Simulation summary

At the TM level, NiAs-type SnCu [No. 194] shows an average volume per atom of 18 Å³ per atom. As measured, it has a volume of 19.33 Å³/atom (diffraction).

At the r²SCAN level, BaSr3SnGe3 [Pmm2] shows an average volume per atom of 32 Å³ per atom.

At the PET-OMAD-S+D3(BJ) (machine-learned potential) level, Na3InI2Cl4 [No. 2] (biaxially strained by +1% in the (001) plane) shows an average volume per atom of 28 Å³ per atom.

At the GGA-PBEsol level, B4P3Sb [No. 156] shows an average volume per atom of 13 Å³ per atom.

According to SevenNet-0 (machine-learned potential), CuAl4GaO8 [No. 160] has an average volume per atom of 10 Å³ per atom.

At the MACE-MPA-0 (machine-learned potential) level, Cs2Na2TiTe4 [C222] shows an average volume per atom of 44 Å³ per atom.

At the HISS level, anti-rutile dititanium nitride shows an average volume per atom of 12 Å³ per atom. Experimentally, it has a volume of 12.37 Å³/atom (diffraction).

According to HSE, TaNb2VC4 [No. 156] has an average volume per atom of 12 Å³ per atom.